Relaxed structures from a DFT study of interstitial H in MoSe2 (P63/mmc)

They can include metastable forms and reference structures, such as a clean host or a free molecule. Learned potentials proposed many of the starting structures, and made any amorphous part.

A periodic cell (HMo18Se36, charge -1), relaxed in HSE06 with forces of up to 0.11 eV/Å left:
55
Lattice="9.916 0 0 4.958 8.5875 0 0 0 13.0926" pbc="T T T"
Se 1.651 0.944 1.646
Se 4.955 0.95 1.645
Se 8.263 0.95 1.644
Se 3.3 3.81 1.648
Se 6.609 3.81 1.647
Se 9.918 3.809 1.646
Se 4.955 6.671 1.649
Se 8.264 6.671 1.648
Se 11.567 6.677 1.646
Mo 3.299 1.896 3.284
Mo 6.607 1.899 3.284
Mo 9.912 1.897 3.284
Mo 4.952 4.757 3.285
Mo 8.261 4.758 3.284
Mo 11.563 4.765 3.285
Mo 6.607 7.622 3.284
Mo 9.912 7.626 3.284
Mo 13.216 7.629 3.284
Se 1.652 0.945 4.921
Se 4.957 0.949 4.923
Se 8.264 0.95 4.924
Se 3.3 3.808 4.922
Se 6.611 3.809 4.92
Se 9.918 3.809 4.923
Se 4.956 6.671 4.92
Se 8.266 6.67 4.921
Se 11.568 6.679 4.921
Se 6.619 7.51 8.117
Se 3.249 1.889 8.219
Se 6.597 1.904 8.18
Se 9.969 1.905 8.213
Se 4.956 4.737 8.175
Se 8.266 4.747 8.195
Se 11.576 4.876 8.154
Se 9.905 7.651 8.199
Se 13.256 7.664 8.21
Mo 1.647 0.693 9.83
Mo 4.955 0.96 9.831
Mo 8.25 0.998 9.828
H 11.627 3.049 9.829
Mo 6.598 3.793 9.83
Mo 3.289 3.884 9.831
Mo 9.969 3.89 9.83
Mo 5.012 6.627 9.83
Mo 8.255 6.66 9.831
Mo 11.58 6.731 9.83
Se 3.251 1.889 11.443
Se 9.968 1.903 11.445
Se 13.258 7.665 11.448
Se 6.599 1.904 11.48
Se 4.957 4.737 11.486
Se 8.267 4.747 11.465
Se 11.577 4.876 11.507
Se 6.621 7.513 11.544
Se 9.907 7.652 11.462

A periodic cell (HMo18Se36, charge -1), relaxed in DD-RSH-CAM with forces of up to 0.31 eV/Å left:
55
Lattice="9.916 0 0 4.958 8.5875 0 0 0 13.0926" pbc="T T T"
Se 1.651 0.945 1.645
Se 4.955 0.95 1.644
Se 8.263 0.951 1.643
Se 3.3 3.81 1.647
Se 6.609 3.81 1.647
Se 9.918 3.81 1.643
Se 4.955 6.671 1.649
Se 8.264 6.67 1.648
Se 11.567 6.677 1.645
Mo 3.298 1.897 3.284
Mo 6.607 1.899 3.284
Mo 9.911 1.899 3.284
Mo 4.951 4.757 3.285
Mo 8.262 4.757 3.284
Mo 11.562 4.765 3.285
Mo 6.606 7.622 3.284
Mo 9.912 7.626 3.284
Mo 13.215 7.63 3.284
Se 1.651 0.946 4.921
Se 4.956 0.949 4.923
Se 8.265 0.951 4.926
Se 3.3 3.808 4.923
Se 6.611 3.81 4.921
Se 9.919 3.809 4.926
Se 4.956 6.672 4.92
Se 8.265 6.67 4.921
Se 11.568 6.679 4.923
Se 6.618 7.515 8.133
Se 3.26 1.885 8.208
Se 6.592 1.909 8.181
Se 9.956 1.905 8.208
Se 4.953 4.737 8.17
Se 8.265 4.75 8.195
Se 11.582 4.87 8.152
Se 9.912 7.647 8.196
Se 13.254 7.662 8.208
Mo 1.641 0.727 9.83
Mo 4.954 0.951 9.83
Mo 8.234 0.992 9.829
H 11.638 3.037 9.83
Mo 6.59 3.797 9.83
Mo 3.297 3.869 9.831
Mo 9.973 3.9 9.83
Mo 5.004 6.624 9.83
Mo 8.271 6.668 9.83
Mo 11.582 6.726 9.83
Se 3.262 1.883 11.454
Se 6.595 1.908 11.479
Se 9.956 1.903 11.451
Se 4.954 4.736 11.491
Se 8.265 4.75 11.464
Se 11.582 4.869 11.509
Se 6.62 7.517 11.529
Se 9.914 7.647 11.465
Se 13.257 7.662 11.451
